First-principles data

KTlLa₄O₄Te₃ (I4mm, tetragonal) / DFT (r2SCAN) / computed least direct gap 0.67 eV
α-zinc diphosphide / hybrid DFT (HSE06) / computed least direct gap 2.26 eV; vs measured: smallest direct gap 2.46 eV (at an unstated temperature)
Mg₃SiTe (R-3m, rhombohedral) / r²SCAN+rVV10 / computed least direct gap 1.71 eV
gallium niobate (C2/m, monoclinic) / hybrid DFT (HSE06) / computed least direct gap 5.53 eV / computed band gap with spin-orbit coupling 5.22 eV / density 5.07 g/cm³ / energy above competing phases -14 meV/atom
AgCu₃Mo₂Te₈ (C2, monoclinic) / hybrid DFT (HSE06) / computed least direct gap 1.07 eV / computed band gap with spin-orbit coupling 0.77 eV
CsHf₂N₃ (P6₃/mmc, hexagonal) / hybrid DFT (HSE06) / computed least direct gap 2.94 eV
PdZrTe₂ (P3m1, trigonal) / DFT (r2SCAN) / computed least direct gap 0.36 eV
SrHf(BO₃)₂ (P-31c, trigonal) / hybrid DFT (HSE06) / computed least direct gap 7.02 eV
NaCaBiWO6 (R3) / hybrid DFT (HSE06) / computed least direct gap 3.89 eV / computed band gap with spin-orbit coupling 3.39 eV
Ba₃PtZrSe₂S₄ (Cc, monoclinic) / hybrid DFT (HSE06) / computed least direct gap 2.44 eV
Hg₃ZnF₄ (R-3, rhombohedral) / hybrid DFT (HSE06) / computed least direct gap 2.36 eV
Ra₂AuI₃ (P2₁/m, monoclinic) / hybrid DFT (HSE06) / computed least direct gap 2.20 eV / computed band gap with spin-orbit coupling 1.89 eV
La15AuO24 (P-1) / hybrid DFT (HSE06) / computed least direct gap 3.59 eV / computed band gap with spin-orbit coupling 3.56 eV
cadmium hydroxyfluoride (P-3m1, trigonal) / HSE06+D3 / computed least direct gap 4.01 eV / computed band gap with spin-orbit coupling 3.99 eV / density 5.33 g/cm³ / energy above competing phases 100 meV/atom
Gd₂Mn₂O₇ (Fd-3m, cubic) / hybrid DFT (HSE06) / computed least direct gap 2.48 eV
HfSnN₂ (R3m, rhombohedral) / hybrid DFT (HSE06) / computed least direct gap 2.33 eV